Calculated properties

Mo$_{3}$Si$_{5}$C$_{8}$ (P3m1) by GGA-PBEsol => volumetric mass density 4.854 g/cc, mean NN distance 1.912 Å, unit-cell edge length a 3.090 Å, c lattice constant 21.69 Å, ⟨d$_{NN}$⟩ (Mo site, 4-fold coordination) 2.038 Å
USb$_{2}$ (P4/nmm), uniaxial [100] strain of +1% by WC => electronic density of states near the Fermi level (within about 0.4 eV) 2.154 states/eV per atom, highest spin magnetic moment among all atomic sites 1.785 Bohr magnetons; vs expt.: unstrained USb2 (P4/nmm): ordered moment 1.88 μB (for U)